First-principles data

CsNaPtAs2 [Cmcm], (100) facet, 10.2 Å thick film; HSE; computed band gap 0.86 eV
Rh2CoCu2Al5 [Amm2]; HSE; computed band gap 0.00 eV
CdHgTe2 [P3m1], (11-20) facet, 11.5 Å thick film; HSE; computed band gap 1.60 eV
tin monoxide [P2_12_12_1], (010) facet, 8.2 Å thick film; HSE; computed band gap 2.34 eV; vs experimental value: bulk SnO (P4/nmm): band gap = 0.7 eV